Computed values

* ordered Y2P0.5Sb0.5Bi (No. 10): HISS calculated band gap E_g 0.0 eV
* ordered TaSi0.5Ge0.5 (No. 65): HSE06 calculated band gap E_g 0.0 eV
* BaAg2SiSe4 (I-42m), +0.5% biaxial strain in the (001) plane: HSE06 calculated band gap E_g 1.2 eV [experimental value: unstrained BaAg2SiSe4 (tetragonal, I-42m): band gap 1.83 eV]
* ZnSnO3 (No. 148), on the lattice of ZnTiO3: HSE06 calculated band gap E_g 3.9 eV [experimental value: unstrained ZnSnO3 (R-3): band gap 3.7 eV (powder, optical absorption)]
* ordered Mg0.8Zn0.2S0.6Se0.4 (No. 8): PBEsol calculated band gap E_g 2.5 eV
* SrGeBr (No. 166): PBEsol (remark: doubtful: it relaxed to a cell whose proportions differ from the given one's by over 8%) calculated band gap E_g 0.0 eV
* GaAl5N6 (P3m1), -1% uniaxial strain along [0001]: TASK calculated band gap E_g 4.2 eV
* Pt3Ag5 (R-3m): HSE06 calculated band gap E_g 0.0 eV